1. Au1 Pt2 Sr2 in Immm, orthorhombic: isotropic Eliashberg theory in r2SCAN isotropic Eliashberg T_c (r2SCAN) 0.0 K
2. B6 Mg1 Sc1 Ti1 in P6mm, hexagonal: isotropic Eliashberg theory in r2SCAN isotropic Eliashberg T_c (r2SCAN) 0.0 K
3. H6 Ho1 Mg1 Ru1 in F4̄3m, cubic: isotropic Eliashberg theory in r2SCAN isotropic Eliashberg T_c (r2SCAN) 28.9 K
4. Ho4 Sn1 Te3 in I4/mmm, tetragonal: isotropic Eliashberg theory in r2SCAN isotropic Eliashberg T_c (r2SCAN) 0.0 K
5. Bi1 Rh6 Sn5 in P6̄, hexagonal: isotropic Eliashberg theory in r2SCAN isotropic Eliashberg T_c (r2SCAN) 0.0 K
6. Ac3 Bi4 Th1 in R3̄m, rhombohedral: isotropic Eliashberg theory in r2SCAN isotropic Eliashberg T_c (r2SCAN) 0.0 K
7. Nb2B2C in P-6m2: isotropic Eliashberg theory in r2SCAN isotropic Eliashberg T_c (r2SCAN) 8.7 K
8. N3 Ti4 in Cmmm, orthorhombic: isotropic Eliashberg theory in r2SCAN isotropic Eliashberg T_c (r2SCAN) 1.5 K
9. Cs1 S8 Ta6 in P6̄, hexagonal: isotropic Eliashberg theory in r2SCAN isotropic Eliashberg T_c (r2SCAN) 0.9 K
10. B1 H3 Pd6 in P31m, trigonal: isotropic Eliashberg theory in r2SCAN isotropic Eliashberg T_c (r2SCAN) 0.0 K
11. scandium monoselenide (ScSe) in P6₃/mmc, hexagonal: isotropic Eliashberg theory in r2SCAN isotropic Eliashberg T_c (r2SCAN) 2.6 K
12. Al3 B8 Nb1 in P6/mmm, hexagonal: isotropic Eliashberg theory in r2SCAN isotropic Eliashberg T_c (r2SCAN) 3.1 K
13. B2 C2 Y1 in P4/mbm, tetragonal: isotropic Eliashberg theory in r2SCAN isotropic Eliashberg T_c (r2SCAN) 2.6 K; vs experiment: superconducting temperature = 1 K (by heat capacity, on a textured polycrystal)
14. Ag1 Cd1 Cu4 Se4 Sn2 Te4 in P4̄2m, tetragonal: isotropic Eliashberg theory in r2SCAN isotropic Eliashberg T_c (r2SCAN) 0.0 K
15. B1 Pd3 in Pnma, orthorhombic: isotropic Eliashberg theory in r2SCAN isotropic Eliashberg T_c (r2SCAN) 0.0 K
16. La3 Ni1 in Pnma, orthorhombic: isotropic Eliashberg theory in r2SCAN isotropic Eliashberg T_c (r2SCAN) 3.9 K
17. Cd1 Pd1 Pt4 Ra4 in C2/m, monoclinic: isotropic Eliashberg theory in r2SCAN isotropic Eliashberg T_c (r2SCAN) 0.0 K
18. B1 Sn3 Th5 in P6₃/mcm, hexagonal: isotropic Eliashberg theory in r2SCAN isotropic Eliashberg T_c (r2SCAN) 1.4 K
19. Cd1 Pt5 Sr4 in C2/m, monoclinic: isotropic Eliashberg theory in r2SCAN isotropic Eliashberg T_c (r2SCAN) 0.6 K
20. Al2 Be3 Ni1 in P6₃/mmc, hexagonal: isotropic Eliashberg theory in r2SCAN isotropic Eliashberg T_c (r2SCAN) 0.0 K
21. Al5 Ge1 Pt3 in P3m1, trigonal: isotropic Eliashberg theory in r2SCAN isotropic Eliashberg T_c (r2SCAN) 0.6 K
22. As2 Nb3 Te2 in P3̄m1, trigonal: isotropic Eliashberg theory in r2SCAN isotropic Eliashberg T_c (r2SCAN) 4.7 K